Calculated properties

According to HSE06, Bi3S6Sb (P2_1/m, monoclinic) has a calculated smallest valence-to-conduction band separation at the same k-point of 1.63 eV. At the HSE06 level, Hf(CN2)2 (hafnium carbodiimide) (Pbcn, orthorhombic) shows a calculated smallest valence-to-conduction band separation at the same k-point of 3.79 eV, a calculated fundamental gap including spin–orbit effects of 3.79 eV, a crystallographic density D_x of 3.72 g/cm^3 and a decomposition energy ΔE_d (compound minus competing phases) of 42 meV atom⁻¹. According to HSE06+D3, AgGaMg2Te4 (I-42m, tetragonal) has a calculated smallest valence-to-conduction band separation at the same k-point of 2.33 eV, a calculated fundamental gap including spin–orbit effects of 2.09 eV, a crystallographic density D_x of 4.99 g/cm^3 and a decomposition energy ΔE_d (compound minus competing phases) of 46 meV atom⁻¹. According to r2SCAN, SrBi4O8 (P-1) has a calculated smallest valence-to-conduction band separation at the same k-point of 1.70 eV. According to HSE06, double perovskite barium indium tantalate has a calculated smallest valence-to-conduction band separation at the same k-point of 5.97 eV, a crystallographic density D_x of 7.77 g/cm^3 and a decomposition energy ΔE_d (compound minus competing phases) of -65 meV atom⁻¹. At the HSE06 level, CdNa2O4Si (I-42m, tetragonal) shows a calculated smallest valence-to-conduction band separation at the same k-point of 4.50 eV and a calculated fundamental gap including spin–orbit effects of 3.72 eV. At the r2SCANh level, FeLiO4Ti (Imma, orthorhombic) shows a calculated smallest valence-to-conduction band separation at the same k-point of 2.62 eV, a crystallographic density D_x of 3.97 g/cm^3 and a decomposition energy ΔE_d (compound minus competing phases) of 47 meV atom⁻¹. According to HSE06, MgIn2Te4 (magnesium indium telluride) (I-4, tetragonal) has a calculated smallest valence-to-conduction band separation at the same k-point of 2.02 eV and a calculated fundamental gap including spin–orbit effects of 1.71 eV. At the HSE06+D3 level, Ag2CdSiSe4 (I-42m) shows a calculated smallest valence-to-conduction band separation at the same k-point of 1.56 eV, a calculated fundamental gap including spin–orbit effects of 1.48 eV, a crystallographic density D_x of 5.66 g/cm^3 and a decomposition energy ΔE_d (compound minus competing phases) of 24 meV atom⁻¹. According to HSE06, GdHS2 (R-3m, rhombohedral) has a calculated smallest valence-to-conduction band separation at the same k-point of 3.72 eV. At the HSE06 level, LuN2Sc (R-3m, rhombohedral) shows a calculated smallest valence-to-conduction band separation at the same k-point of 1.73 eV. At the r2SCANh level, O7TiV2 (Pa-3, cubic) shows a calculated smallest valence-to-conduction band separation at the same k-point of 3.25 eV, a crystallographic density D_x of 2.79 g/cm^3 and a decomposition energy ΔE_d (compound minus competing phases) of -19 meV atom⁻¹. According to HSE06, As4HgSi2Zn (I-4, tetragonal) has a calculated smallest valence-to-conduction band separation at the same k-point of 1.43 eV and a calculated fundamental gap including spin–orbit effects of 1.32 eV. According to HSE06, orthorhombic tin(II) selenide (Pnma, orthorhombic) has a calculated smallest valence-to-conduction band separation at the same k-point of 1.11 eV and a calculated fundamental gap including spin–orbit effects of 0.92 eV. In the lab, it shows a smallest direct gap of 1.07 eV (orthorhombic (GeS-type, Pnma), single crystal, 20 K, photoreflectance) and a band gap of 0.9 eV (orthorhombic). According to HSE06, Ge3O8Si (P3_221, trigonal) has a calculated smallest valence-to-conduction band separation at the same k-point of 5.88 eV. At the HSE06 level, Pb4S4SnTe (R3m, rhombohedral) shows a calculated smallest valence-to-conduction band separation at the same k-point of 0.72 eV and a calculated fundamental gap including spin–orbit effects of 0.25 eV. At the r2SCAN+U level, CuV2O6 (copper(II) metavanadate) (P-1, triclinic) shows a calculated smallest valence-to-conduction band separation at the same k-point of 2.35 eV. According to r2SCANh, Ga2SnTe (I-42d, tetragonal) has a calculated smallest valence-to-conduction band separation at the same k-point of 0.75 eV, a calculated fundamental gap including spin–orbit effects of 0.57 eV, a crystallographic density D_x of 5.39 g/cm^3 and a decomposition energy ΔE_d (compound minus competing phases) of 33 meV atom⁻¹. At the HSE06 level, BiNiTb (F-43m, cubic) (remark: 4f levels left out) shows a calculated smallest valence-to-conduction band separation at the same k-point of 1.22 eV and a calculated fundamental gap including spin–orbit effects of 0.27 eV. According to r2SCANh, BaCrF5 (P2_12_12_1, orthorhombic) has a calculated smallest valence-to-conduction band separation at the same k-point of 5.15 eV, a calculated fundamental gap including spin–orbit effects of 5.14 eV, a crystallographic density D_x of 4.85 g/cm^3 and a decomposition energy ΔE_d (compound minus competing phases) of -75 meV atom⁻¹. At the HSE06 level, Ba3Br2Er2O5 (I4/mmm, tetragonal) (remark: 4f levels left out) shows a calculated smallest valence-to-conduction band separation at the same k-point of 5.25 eV. According to r2SCAN, Cu4O(PO4)2 (P-1) has a calculated smallest valence-to-conduction band separation at the same k-point of 1.36 eV. According to HSE06, ClErMoO4 (C2/m, monoclinic) (remark: 4f levels left out) has a calculated smallest valence-to-conduction band separation at the same k-point of 4.13 eV. According to HSE06, BeCdSi2Sb4 (I-4) has a calculated smallest valence-to-conduction band separation at the same k-point of 1.24 eV, a calculated fundamental gap including spin–orbit effects of 0.80 eV, a crystallographic density D_x of 5.07 g/cm^3 and a decomposition energy ΔE_d (compound minus competing phases) of 83 meV atom⁻¹.